Crystal, Symmetry, System, Functional, Computed smallest direct gap [eV], experiment
natrite (Na₂CO₃), -, -, r2SCAN, 4.567, -
Ga4AlN5, C2/m, -, PBE, 0.954, "Al0.2Ga0.8N (alloy, P63mc): band gap 3.81 eV (film, photoluminescence peak)"
Y₂InGaO₆, P6̄m2, uniaxially strained by +2% along [11̄00], HSE06@PBE, 4.210, -
MgZnGa₄O₈, F4̄3m, with the lattice vectors of MgZnAl₄O₈, PW91, 3.521, "unstrained Zn0.5Mg0.5Ga2O4 (alloy, spinel, Fd-3m): optical gap 4.75 eV (single crystal, optical absorption)"
YSi₂TaO₈, I4̄m2, sheared by +3% between the [001] and [110] axes, HSE06@PBE, 5.705, -
BiSbO₄, Cmmm, -, WC, 1.964, -
B4 MgSe, -, "(112̄0) biaxial strain, ε = +4.5%", HSE03, 2.942, "unstrained MgSe (zinc blende, F-43m): band gap 4.05 eV (300 K)"
Si₃N₄, I4̄3d, with the lattice vectors of Ge₃N₄, PBE0@PBE, 4.714, "unstrained Si3N4 (cubic spinel, Fd-3m): band gap 4.8 eV (powder, soft X-ray absorption and emission spectroscopy)"
Cs2ZnF4, I4/mmm, at 2 GPa, LDA, 5.659, -
PbHfO₂S, P4/mmm, P = 3 GPa, HSE06@PBE, 2.093, -
WMoO₆, P4cc, -, PBE0@PBE, 3.124, -
Ge₂SiN₄, Pm, -, HSE06, 4.760, -
GeZrO₄, P2₁/m, -, TPSS, 4.049, -
SnGe₅N₈, R3̄m, -, PBE, 1.029, -
HfSSe, -, "sheet, uniaxial strain of +0.8% parallel to the shortest primitive vector", HSE06@PBE, 2.510, -
Li2IBr, P4/mmm, -, LDA, 4.152, -